Computed values

- cubic antiperovskite Cu3PdN, biaxially strained by -1.5% in the (110) plane: DFT-PBE volume 11.6 Å³ per atom
- rhombohedral Hf2Zr2C3N (R-3m, rhombohedral): SevenNet-l3i5 (machine-learned potential) volume 12.7 Å³ per atom
- Na3SbO3 (I-43m): MACE-MPA-0 (machine-learned potential) volume 15.9 Å³ per atom
- elpasolite CLLC: DFT-PBE volume 31.9 Å³ per atom
- InGa3N3As (Cm): GFN1-xTB (tight binding) volume 16.0 Å³ per atom
- stannite Cu2ZnGeSe4 (I-42m): DFT-PBEsol volume 21.5 Å³ per atom; vs lab value: volume 21.73 Å³/atom (diffraction)
- InGa4ScN6 (Cm): DFT-PBEsol volume 12.4 Å³ per atom
- MnP-type NiSi (Pnma), -0.5% biaxial strain in the (100) plane: GFN1-xTB (tight binding) (remark: doubtful: it relaxed to a cell whose proportions differ from the given one's by over 8%) volume 13.8 Å³ per atom; vs lab value: unstrained NiSi (Pnma): volume 12.10 Å³/atom (diffraction)
- CuPt-ordered Ga2PAs (R3m, rhombohedral): DFT-r2SCAN volume 21.5 Å³ per atom
- Hf3VO8 (Cmmm): PET-OMat-S (machine-learned potential) volume 10.5 Å³ per atom
- hexagonal close-packed technetium, at 5 GPa: SCAN volume 13.9 Å³ per atom; vs lab value: Tc (P63/mmc) at ambient pressure: volume 14.30 Å³/atom (diffraction)
- monoclinic WTa3Si2Ge2 (Pm, monoclinic): DFT-r2SCAN volume 16.1 Å³ per atom